DFT results

CuIrSc₂ in Fm3̄m, #225 / PET-OMAD-S (machine-learned potential) / bulk modulus K 129 GPa
BAlAs₂ in Pmm2, #25, under biaxial strain of +1.5% in the (001) plane / HSE06 / computed min. direct gap 0.800 eV / elastic strain energy 4.481 meV per atom / average of the two in-plane principal stresses (tension taken as positive) 2.644 GPa
IrCdRbBr₄Cl₂ in C2, #5, under biaxial strain of +1.2% in the (100) plane / r²SCAN / a 6.600 Å / lattice constant b 11.99 Å / cell length c 7.611 Å / density ρ 4.318 g/cm³ / average nearest-neighbor distance 2.556 Å / minimum first-shell distance around Rb 3.247 Å
Nb₄Ta₃ in I4/mmm, #139, +1.5% (110) biaxial strain, out-of-plane dimension fixed / HSE06 / computed bandgap energy 0.00 eV
In₂MgSiN₄ in I4̄2m, #121 / LDA / cell volume per atom 12.7 Å³/atom
Re₃Ta in P4/nmm, #129 / HSE06 / cell volume per atom 15.5 Å³/atom
GaInSSe in R3m, #160, under biaxial strain of -2% in the (0001) plane / vdW-DF3-opt1 / elastic strain energy 6.812 meV per atom / average of the two in-plane principal stresses (tension taken as positive) -2.134 GPa
Cu3Au-type Zn₃Mn / PBEsol (remark: not the ground state) / magnetization M 0.59 μB/atom
ZnHgS₂ in Pmn2₁, #31 / PBEsol / Debye temperature from elastic constants 232.2 K
LiTlSSe in I212121 / GW (G0W0@HSE06) / computed min. direct gap 2.312 eV
CaGe4O9 in C2 / PBEsol / electron effective mass m* 0.35 mₑ
LuHf2Ir3Co3In3 in Imm2 / PBEsol (remark: not the ground state) / cell volume per atom 16.1 Å³/atom
Sn₂Cu₂Ni₃Co in Fmmm, #69, at a pressure of 6 GPa / r²SCAN / DOS near EF (about ±0.2 eV) 0.402 states/eV per atom
ScLiO2 in R-3m / r²SCAN / enthalpy of formation -3.11 eV/atom
orthorhombic tungsten monophosphide, -1% strain applied along the [100] axis / HSE06 / DOS near EF (about ±0.2 eV) 0.293 states/eV per atom
CaNi2P2 in Fmmm, on the lattice of SmNi2P2 / HSEsol / DOS near EF (about ±0.4 eV) 0.319 states/eV per atom
Mg₃LiKO₄ in Cm, #8 / PBEsol / bulk modulus K 76 GPa
Sn₃GaC₃N in Pm, #6 / HSE06 (remark: without LO-TO splitting) / highest-frequency Γ mode without LO–TO splitting 718 1/cm
SiGe in P6̄m2, #187 / GFN1-xTB (tight binding) (remark: doubtful: the gap is so narrow that the bands may be crossed or inverted) / computed min. direct gap 0.986 eV
AlCuNiTi in F4̄3m, #216, under biaxial strain of -0.5% in the (001) plane / PBEsol / cell volume per atom 12.7 Å³/atom
AlCu₄W in Cmmm, #65 / MACE-MPA-0 (machine-learned potential) / cell volume per atom 13.0 Å³/atom
AlGa₂InP₄ in P4̄2m, #111 / PBEsol+D3(BJ) / cell volume per atom 21.2 Å³/atom
AgLi₂AsS₄ in I4̄2m, #121, under biaxial strain of +4.5% in the (100) plane / r²SCAN / computed min. direct gap 1.903 eV
CdNiBa₂ in R3m, #160 / PET-OMat-S (machine-learned potential) / lowest zone-centre optic mode frequency (negative when imaginary) 47.90 1/cm
RhYLiAs in F4̄3m, #216 / TM / harmonic mean of the directional hole effective masses 0.275 mₑ
NiCoZr₂ in P2₁/m, #11 / LDA / DOS near EF (about ±0.2 eV) 0.789 states/eV per atom
Cs2AgTlCl4F2 in I4/mmm / r²SCAN / enthalpy of formation -1.74 eV/atom
Cd₂Ir₃Zr₂ in R3̄m, #166, -2.4% strain applied along the [11̄00] axis / PET-OMat-S (machine-learned potential) / lowest zone-centre optic mode frequency (negative when imaginary) 65.29 1/cm
Zn₃Ag₂CuPd₆ in P1̄, #2 / r²SCAN / enthalpy of formation -0.26 eV/atom
In₆Cd₃Hf₂La in C2/m, #12, at the lattice parameters of LaHf₂Zn₃In₆ / PBEsol / lowest zone-centre optic mode frequency (negative when imaginary) 67.11 1/cm
Te₃SeO₈ in C2, #5, at a pressure of 4 GPa / PBEsol / computed min. direct gap 2.959 eV
AlNaSe₂ in C2, #5 / r²SCAN / cell volume per atom 36.9 Å³/atom; vs lab value: AlNaSe2 (C2/c): volume = 24.88 Å³/atom (diffraction)